Computed values

| formula | space group | functional | remark | formation energy from the elements [eV per atom] | experiment |
|---|---|---|---|---|---|
| Ag1 Ge1 N1 | P6_3mc, No. 186 | PW91 | doubtful: it includes the strain energy of another functional's geometry | 0.3 | - |
| Bi2 Ge1 Se1 Te3 | Imm2, No. 44 | AM05 | - | -0.1 | - |
| Ba2TiRuO6 | Amm2 | DFT (PBE) | - | -2.5 | - |
| Al4 Ni12 Pt1 Y6 | Im-3m, No. 229 | DFT (PBE) | - | -0.6 | - |
| Ca1 Hf1 O6 Sn1 Sr1 | I-4, No. 82 | DFT (PBEsol) | - | -2.9 | - |
| CaPbHf2O6 | P4/mmm | SCAN | doubtful: it includes the strain energy of another functional's geometry | -3.2 | - |
| ordered Sc2Se1.5Te1.5 | Cm, No. 8 | DFT-LDA | doubtful: it includes the strain energy of another functional's geometry | -1.3 | - |
| Ag1 Br2 F3 Na4 | Immm, No. 71 | DFT (PBEsol) | - | -1.8 | - |
| I2 P2 V1 W1 | P-6m2, No. 187 | PET-OMat-S (machine-learned potential) | doubtful: it includes the strain energy of another functional's geometry | 0.3 | - |
| stumpflite (PtSb) | - | DFT (PBE) | doubtful: it includes the strain energy of another functional's geometry | -0.4 | formation enthalpy = -105 kJ/mol (298.15 K, direct synthesis calorimetry) |
| Pt2 S1 Se7 Zr2 | P3m1, No. 156 | PBE+D3(BJ) | - | -0.9 | - |
| Co4ZnGe3 | R3 | optB88-vdW | doubtful: it includes the strain energy of another functional's geometry | -0.1 | - |